DFT results

According to DFT-r2SCAN, LaScO3 [R3c] (lattice parameters set to YScO3 values) has a theoretical smallest direct gap of 4.922 eV. Experiment gives unstrained LaScO3 (Pnma) a band gap of 6.0 eV (onset of optical conductivity).
According to HSE06+D3(BJ), ZrTi2S3Se3 [P3m1] (lattice parameters set to ZrSn2S3Se3 values) has a theoretical smallest direct gap of 0.783 eV.
According to SOGGA, Ba2CN2BrI [Cm] has a theoretical smallest direct gap of 3.970 eV.
At the HSE06+D3(BJ) level, AlTe [R-3m] shows a theoretical smallest direct gap of 2.239 eV.
According to r2SCAN50, alpha-SnS (at 3 GPa) has a theoretical smallest direct gap of 3.114 eV. Experimentally, SnS (orthorhombic alpha, Pnma) at ambient pressure has a smallest direct gap of 1.5 eV.
At the evGW0@r2SCAN level, Ca2HgZnSe4 [R3m] (lattice parameters set to Ca2HgZnS4 values) shows a theoretical smallest direct gap of 1.940 eV.
According to DFT-HSE06, chalcopyrite ZnGeP2 [I-42d] (-0.5% biaxial strain in the (001) plane) has a theoretical smallest direct gap of 2.130 eV. Experiment gives unstrained ZnGeP2 (I-42d) a smallest direct gap of 2.39 eV (300 K, reflectance spectra).
According to vdW-DF-cx, Ca6Ge2O [Fm-3m] has a theoretical smallest direct gap of 0.359 eV.
At the r2SCAN+rVV10 level, In3GaSe2S2 [R3m] (at 4.5 GPa) shows a theoretical smallest direct gap of 1.220 eV.
At the DD-r2SCANH level, Cd2GeSiAs4 [I-4] (at 1.5 GPa) shows a theoretical smallest direct gap of 1.091 eV.
According to AK13, Sr2Sn [Fm-3m] (at 4 GPa) has a theoretical smallest direct gap of 1.281 eV.
According to RS-DDH, YIn2AlN4 [Pm] (lattice parameters set to YGa2AlN4 values) has a theoretical smallest direct gap of 2.664 eV.
According to OFR2, NaAuSrSe2 [P2/c] has a theoretical smallest direct gap of 2.604 eV.
At the DFT-r2SCAN level, half-Heusler HfRhSb [F-43m] shows a theoretical smallest direct gap of 1.945 eV.
At the TPSSh level, TiSi2C3 [Pmm2] (lattice parameters set to ZrSi2C3 values) shows a theoretical smallest direct gap of 2.111 eV.
At the HISS level, BaGe2I6 [R-3m] shows a theoretical smallest direct gap of 2.983 eV.
According to HLE17, wurtzite-stannite Cu2CdSiS4 (+0.75% [010] uniaxial strain) has a theoretical smallest direct gap of 2.009 eV. When unstrained Cu2CdSiS4 (orthorhombic, Pmn21) is measured, the band gap is 2.45 eV.
At the LMBJ level, SrAl2C2 [P-3m1] ((0001) biaxial strain, ε = +0.8%) shows a theoretical smallest direct gap of 2.033 eV.
At the DFT-HSE06 level, Mg2Zn3S5 [I4/mmm] shows a theoretical smallest direct gap of 2.222 eV.
According to GW (G₀W₀@r2SCAN), Cs2Na2HfTe4 [C222] has a theoretical smallest direct gap of 3.762 eV.
At the DD-PBE0 level, chalcopyrite BeGeN2 shows a theoretical smallest direct gap of 4.773 eV. When BeGeN2 (Pmc21) is measured, the band gap is 4.9 eV (powder, diffuse reflectance).
According to BEEF-vdW, LiVTe2 [P63/mmc] (-1% biaxial strain in the (0001) plane) has a theoretical smallest direct gap of 0.502 eV.
According to DFT-HSE06, Cs2KZrOF5 [I4mm] has a theoretical smallest direct gap of 6.624 eV.
According to rVV10, InAlSe3 [C2/m] (at 3 GPa) has a theoretical smallest direct gap of 0.312 eV.
At the SCAN+rVV10 level, CdSbBr [P2_1/m] (lattice parameters set to CdSbI values) shows a theoretical smallest direct gap of 0.211 eV.
According to DFT-PBEsol, Rb2ZrBr6 [I4/m] has a theoretical smallest direct gap of 2.723 eV.
According to GW (G₀W₀@HSE06), GaAlNAs [Cc] (lattice parameters set to GaAlNP values) has a theoretical smallest direct gap of 2.317 eV.
According to HSE06+D3(BJ), Hf2TiSe3S3 [P1] (at 4.5 GPa) has a theoretical smallest direct gap of 1.171 eV.
According to DFT-PBEsol, Na2BaSrSb2 [P-4m2] has a theoretical smallest direct gap of 1.392 eV.
According to DD-RSH-CAM, KRbLi2ZrTe4 [P2] has a theoretical smallest direct gap of 3.022 eV.
According to DFT-HSE06, In2Te5 [I4/m] ((001) biaxial strain, ε = -3%) has a theoretical smallest direct gap of 1.530 eV, an energy relative to the unstrained cell of 6.671 meV/atom and a mean in-plane stress, positive in tension of -1.134 GPa.
At the DFT-PBEsol level, Cd2AgAlTe4 [I-42m] (lattice parameters set to Mg2AgAlTe4 values) shows a theoretical smallest direct gap of 0.903 eV.